Simulation summary

When C12H10CuIN6 (space group P-1) is calculated with r2SCAN+rVV10, the calculated lowest direct energy gap with spin–orbit effects is 1.20 eV.
When tetragonal AgGaGeTe4 (space group I-4, tetragonal) is calculated with r2SCAN+rVV10, the calculated lowest direct energy gap with spin–orbit effects is 0.90 eV.
When orthorhombic Ra2SrTi3O9 (space group Cmm2, orthorhombic) is calculated with r2SCAN, the calculated lowest direct energy gap with spin–orbit effects is 2.42 eV.
We ran r2SCAN+rVV10 on HgBe2Br6 (space group C2/c) and found that its calculated lowest direct energy gap with spin–orbit effects is 2.52 eV.
We ran r2SCAN on monoclinic BiHgF5 (space group C2/c, monoclinic) and found that its calculated lowest direct energy gap with spin–orbit effects is 3.36 eV.
When tetragonal NaBiWMoO8 (space group I-4, tetragonal) is calculated with r2SCAN, the calculated lowest direct energy gap with spin–orbit effects is 3.09 eV. Measurements on NaBiWMoO8 (alloy, I41/a) find a band gap of 3.24 eV (optical absorption).
We ran r2SCAN on LiTa3Ir4Sb4 (space group I-42m) and found that its calculated lowest direct energy gap with spin–orbit effects is 1.25 eV.
We ran r2SCAN on tetragonal K3AuO2 (space group P42/mnm, tetragonal) and found that its calculated lowest direct energy gap with spin–orbit effects is 2.51 eV.